Computed values

NaLi3B4O8 [P1, #1] was studied in HSE06, on the structure from r2SCAN, of the electrons alone, at long wavelengths, where its Δn (HSE06) equals 0.137 and its refractive index from the HSE06 hybrid functional equals 1.527.
Within HSE06, on the structure from r2SCAN, of the electrons alone, at long wavelengths, Cd(SCN)2 [C2/m, #12] is found to have a Δn (HSE06) of 0.418 and a refractive index from the HSE06 hybrid functional of 1.798.
LiC2O2 [C2/m, #12] was studied in HSE06, on the structure from r2SCAN, of the electrons alone, at long wavelengths, where its Δn (HSE06) equals 0.314 and its refractive index from the HSE06 hybrid functional equals 1.653.
NaAgF4 [C2/m, #12] was studied in HSE06, on the structure from r2SCAN, of the electrons alone, at long wavelengths, where its Δn (HSE06) equals 0.289 and its refractive index from the HSE06 hybrid functional equals 1.579.
Within HSE06, on the structure from r2SCAN+rVV10, of the electrons alone, at long wavelengths, CuAu3S2 [R-3m] is found to have a Δn (HSE06) of 0.106 and a refractive index from the HSE06 hybrid functional of 2.486.
Hg2Nb2O6Se [C2, #5] was studied in HSE06, on the structure from r2SCAN, of the electrons alone, at long wavelengths, where its Δn (HSE06) equals 0.058 and its refractive index from the HSE06 hybrid functional equals 2.413.
Within HSE06, on the structure from r2SCAN, of the electrons alone, at long wavelengths, K2Hf(BO3)2 [R-3m, #166] is found to have a Δn (HSE06) of 0.138 and a refractive index from the HSE06 hybrid functional of 1.687.
LiVO3 [R3c, #161] was studied in HSE06, on the structure from r2SCAN, of the electrons alone, at long wavelengths, where its Δn (HSE06) equals 0.290 and its refractive index from the HSE06 hybrid functional equals 2.240.
Within HSE06, on the structure from r2SCAN+rVV10, of the electrons alone, at long wavelengths, K2ZnBr4 [P21/m, #11] is found to have a Δn (HSE06) of 0.007 and a refractive index from the HSE06 hybrid functional of 1.665.
ordered CsBr0.5Cl2.5 [P21/m, #11] was studied in HSE06, on the structure from r2SCAN+rVV10, of the electrons alone, at long wavelengths, where its Δn (HSE06) equals 0.338 and its refractive index from the HSE06 hybrid functional equals 1.736.
NaGa(SeO3)2 [Pnma] was studied in HSE06, on the structure from r2SCAN, of the electrons alone, at long wavelengths, where its Δn (HSE06) equals 0.100 and its refractive index from the HSE06 hybrid functional equals 1.791.
Within HSE06, on the structure from r2SCAN, of the electrons alone, at long wavelengths, HgZnPO4 [P-1] is found to have a Δn (HSE06) of 0.273 and a refractive index from the HSE06 hybrid functional of 1.721.
NaMgAl(CN2)F4 [Pnma, #62] was studied in HSE06, on the structure from r2SCAN, of the electrons alone, at long wavelengths, where its Δn (HSE06) equals 0.265 and its refractive index from the HSE06 hybrid functional equals 1.515.
Within HSE06, on the structure from r2SCAN+rVV10, of the electrons alone, at long wavelengths, zinc-blende InSb [F-43m] is found to have a Δn (HSE06) of 0.000 and a refractive index from the HSE06 hybrid functional of 3.750. Measurements on InSb (F-43m) find a refractive index of 3.95 (at 10060 nm).
Within HSE06, on the structure from r2SCAN, of the electrons alone, at long wavelengths, BiTaOF6 [P21, #4] is found to have a Δn (HSE06) of 0.112 and a refractive index from the HSE06 hybrid functional of 1.617.
SiOS [I212121] was studied in HSE06, on the structure from r2SCAN, of the electrons alone, at long wavelengths, where its Δn (HSE06) equals 0.133 and its refractive index from the HSE06 hybrid functional equals 1.819.
Ag2Mo3O9(SeO3) [P21/c] was studied in HSE06, on the structure from r2SCAN, of the electrons alone, at long wavelengths, where its Δn (HSE06) equals 0.205 and its refractive index from the HSE06 hybrid functional equals 2.089.
Within HSE06, on the structure from r2SCAN+rVV10, of the electrons alone, at long wavelengths, InAs is found to have a Δn (HSE06) of 0.000 and a refractive index from the HSE06 hybrid functional of 3.456. As measured, it has a refractive index of 3.52 (at 3444 nm).
Within HSE06, on the structure from r2SCAN, of the electrons alone, at long wavelengths, Ba3Ti3O6(BO3)2 [P-62m, #189] is found to have a Δn (HSE06) of 0.147 and a refractive index from the HSE06 hybrid functional of 2.053.
ZrO(ClO2)2 [C2] was studied in HSE06, on the structure from r2SCAN, of the electrons alone, at long wavelengths, where its Δn (HSE06) equals 0.361 and its refractive index from the HSE06 hybrid functional equals 1.728.
Within HSE06, on the structure from r2SCAN+rVV10, of the electrons alone, at long wavelengths, Cs2CaCl4 [I4/mmm, #139] is found to have a Δn (HSE06) of 0.002 and a refractive index from the HSE06 hybrid functional of 1.570.
BiScO3 [R3c, #161] was studied in HSE06, on the structure from r2SCAN, of the electrons alone, at long wavelengths, where its Δn (HSE06) equals 0.055 and its refractive index from the HSE06 hybrid functional equals 2.260.
PbC4O4 [C2/m, #12] was studied in HSE06, on the structure from r2SCAN, of the electrons alone, at long wavelengths, where its Δn (HSE06) equals 0.573 and its refractive index from the HSE06 hybrid functional equals 1.922.
Within HSE06, on the structure from r2SCAN, of the electrons alone, at long wavelengths, Ti(SeO3)2 [P21/c, #14] is found to have a Δn (HSE06) of 0.207 and a refractive index from the HSE06 hybrid functional of 1.996.
Within HSE06, on the structure from r2SCAN, of the electrons alone, at long wavelengths, AuCN [R3m, #160] is found to have a Δn (HSE06) of 0.585 and a refractive index from the HSE06 hybrid functional of 1.879.
alpha-CsCl was studied in HSE06, on the structure from r2SCAN+rVV10, of the electrons alone, at long wavelengths, where its Δn (HSE06) equals 0.000 and its refractive index from the HSE06 hybrid functional equals 1.656. Experimentally, it has a refractive index of 1.64 (cubic, single crystal, at 589 nm, 298 K).
Within HSE06, on the structure from r2SCAN+rVV10, of the electrons alone, at long wavelengths, ordered KBr0.5Cl2.5 [P21/c, #14] is found to have a Δn (HSE06) of 0.136 and a refractive index from the HSE06 hybrid functional of 1.735.
BeSiAs2 [P-4m2, #115] was studied in HSE06, on the structure from r2SCAN, of the electrons alone, at long wavelengths, where its Δn (HSE06) equals 0.011 and its refractive index from the HSE06 hybrid functional equals 3.079.
Within HSE06, on the structure from r2SCAN+rVV10, of the electrons alone, at long wavelengths, CsSn2Cl5 [I4/mcm, #140] is found to have a Δn (HSE06) of 0.227 and a refractive index from the HSE06 hybrid functional of 1.925.
Li3La7(BO3)8 [P1] was studied in HSE06, on the structure from r2SCAN, of the electrons alone, at long wavelengths, where its Δn (HSE06) equals 0.076 and its refractive index from the HSE06 hybrid functional equals 1.807.
dolomite CaMg(CO3)2 [R-3, #148] was studied in HSE06, on the structure from r2SCAN, of the electrons alone, at long wavelengths, where its Δn (HSE06) equals 0.167 and its refractive index from the HSE06 hybrid functional equals 1.610. Measurements on CaMg(CO3)2 (R-3) find a size of the birefringence of 0.18 (dolomite, single crystal) and a refractive index of 1.626 (dolomite, single crystal, at 589 nm, mean of the principal indices).
Tl2MgF4 [I4/mmm] was studied in HSE06, on the structure from r2SCAN, of the electrons alone, at long wavelengths, where its Δn (HSE06) equals 0.044 and its refractive index from the HSE06 hybrid functional equals 1.785.